DFT results

formula & symmetry & system & theory & remark & result & experiment \\
\hline
monoclinic ordered GeS₀.₅Se₀.₂₅Te₀.₂₅ & Pm, monoclinic & under biaxial strain of +3% in the (001) plane & HSE06@PBE & - & theoretical band gap 1.2 eV & - \\
orthorhombic WTi & Cmmm, orthorhombic & +3.6% uniaxial strain parallel to [001] & r2SCAN & - & density of states within about 0.2 eV of the Fermi energy 1.386 states/eV per atom; average Fermi velocity 3.938 10⁵ m/s & - \\
orthorhombic Sn₃SSe₂ & Cmmm, orthorhombic & - & PBEsol & - & theoretical density 5.915 g/cm³; mean nearest-neighbor separation 2.919 Å; unit cell dimension a 5.888 Å; unit-cell parameter b 17.68 Å; c-axis lattice parameter 5.890 Å & - \\
B-lanthanum(III) oxide & - & - & PBE & - & mean atomic volume 17 Å^3/atom & La2O3 (Ia-3): volume 18.62 Å³/atom (diffraction) \\
orthorhombic AuBi₃Ag₃Sb & Pmm2, orthorhombic & - & rev-vdW-DF2 & - & density of states within about 0.2 eV of the Fermi energy 0.355 states/eV per atom & - \\
trigonal SnHgPb₄S₆ & P3̄m1, trigonal & - & PBEsol & - & theoretical band gap 0.3 eV & - \\
cubic ordered LiAl₀.₅In₀.₅I₃ & Fm3̄m, cubic & - & PBE & - & theoretical density 3.555 g/cm³; mean nearest-neighbor separation 3.111 Å; unit cell dimension a 11.97 Å; mean distance d_avg of the 6 nearest atoms from the Al site 2.775 Å & - \\
tetragonal SnCdO₂ & P4/nmm, tetragonal & - & MACE-MPA-0+D3(BJ) (machine-learned potential) & - & formation energy per atom -1.2 eV per atom & - \\
Cr3Si-type PtMo₃ & - & under biaxial strain of +2% in the (111) plane & PBE & - & unit cell dimension a 5.032 Å; theoretical density 12.60 g/cm³; mean nearest-neighbor separation 2.589 Å; shortest bond length from Pt to its first coordination sphere 2.805 Å; first-shell Pt bond distance (max.) 2.822 Å; (111) out-of-plane strain -2.694 % & unstrained PtMo3 (A15, Pm-3n): a = 4.989 Å \\
monoclinic Zn₃S₂Se & Cm, monoclinic & -0.8% uniaxial strain parallel to [100] & r2SCAN & - & hole effective mass mh* harmonically averaged over directions 0.422 mₑ; strain energy 0.396 meV atom⁻¹; tension-positive uniaxial stress -0.722 GPa & - \\
NaMnZrO4 & Imma & - & PBE+U & - & magnetization M 0.0 μ_B/atom & - \\
Tl2Al2SSe3 & P3m1 & -2.4% uniaxial strain along [1-100] & PBE+D3(BJ) & doubtful & hole effective mass mh* harmonically averaged over directions 0.387 mₑ & - \\
monoclinic NbFeSe₄ & P2/m, monoclinic & external pressure of 2 GPa & rev-vdW-DF2 & - & first-shell Fe bond distance (max.) 2.457 Å; relative volume change -4.557 % & - \\
niobium(IV) selenide (NbSe₂) & - & 2D form, ΔL/L0 = +2.4% along the in-plane direction orthogonal to a shortest lattice vector, other dimensions clamped & rSCAN & - & density of states within about 0.2 eV of the Fermi energy 0.878 states/eV per atom & - \\
Al4PAs3 & Amm2 & - & PET-MAD-S 1.6 (machine-learned potential) & - & wavenumber of the lowest-lying optical phonon at the Brillouin zone centre (negative if imaginary) 75.91 cm^-1 & - \\
Ba2Ti2O5S & Pmm2 & - & PBE & - & unit cell dimension a 4.519 Å; unit-cell parameter b 7.859 Å; c-axis lattice parameter 4.407 Å; theoretical density 5.118 g/cm³; mean nearest-neighbor separation 2.111 Å & - \\
monoclinic ordered Si₀.₅Ge₀.₁₂₅Sn₀.₃₇₅ & Cm, monoclinic & - & vdW-DF-cx & doubtful: it includes the strain energy of another functional's geometry & formation energy per atom 0.1 eV per atom & - \\
orthorhombic ordered Sn₀.₅Si₀.₅O₂ & Cmmm, orthorhombic & +1% strain along [100], no Poisson relaxation & PBE & - & strain energy 1.321 meV atom⁻¹; tension-positive uniaxial stress 4.643 GPa & - \\
Pb2HfZrO6 & P4/mmm & - & MACE-MPA-0 (machine-learned potential) & - & mean atomic volume 15 Å^3/atom & - \\
monoclinic yttrium orthotantalate (YTaO₄) & P2₁, monoclinic & shear strain of +2.25% between the [001] and [010] directions & PBEsol & - & electron effective mass m* 1.39 mₑ & - \\
Al4HfNbC5 & R3m & - & revTPSS & doubtful: it includes the strain energy of another functional's geometry & formation energy per atom -0.4 eV per atom & - \\
orthorhombic ordered Hf₀.₈Zr₀.₂N & Immm, orthorhombic & - & PET-MAD-S 1.6 (machine-learned potential) & - & formation energy per atom -1.9 eV per atom & - \\
tetragonal Al₂Ni & I4/mmm, tetragonal & shear strain of +6.75% between the [001] and [100] directions & PW91 & - & density of states within about 0.2 eV of the Fermi energy 0.276 states/eV per atom; average Fermi velocity 7.733 10⁵ m/s; strain energy 21.50 meV atom⁻¹; shear component of the stress tensor 7.384 GPa & - \\
chalcopyrite ZnGeP2 & I-42d & -3% biaxial strain in the (001) plane & r2SCAN & - & electron effective mass m* 0.33 mₑ & - \\
monoclinic Ni₂IrCoGe₄ & Pm, monoclinic & - & PBE & - & mean atomic volume 14 Å^3/atom & - \\
trigonal ordered Mg₀.₁₂₅Zn₀.₈₇₅S & P3m1, trigonal & under biaxial strain of +1% in the (0001) plane & HSE06@PBE & - & theoretical Eg^dir 3.256 eV & - \\
tetragonal Al₄CuRu & P4/nmm, tetragonal & under biaxial strain of +2% in the (001) plane & PBE & - & wavenumber of the lowest-lying optical phonon at the Brillouin zone centre (negative if imaginary) -34.85 cm^-1 & - \\
monoclinic AlB₂N₃ & C2/m, monoclinic & - & LDA & - & electron effective mass m* 0.61 mₑ & - \\
alpha-quartz silicon dioxide & - & under biaxial strain of -2.4% in the (0001) plane & PW91 & - & mean atomic volume 12 Å^3/atom & unstrained SiO2 (P3221): volume 13.03 Å³/atom (diffraction) \\
tetragonal SiGa & I4̄m2, tetragonal & - & r2SCAN+rVV10 & doubtful: it includes the strain energy of another functional's geometry & formation energy per atom 0.3 eV per atom & - \\
SrSnTi2O6 & P4/mmm & at 4 GPa & PBEsol & - & mean atomic volume 12 Å^3/atom & - \\
titanium mononitride (TiN) & - & - & GFN1-xTB (tight binding) & - & mean atomic volume 9 Å^3/atom & volume 9.49 Å³/atom (diffraction) \\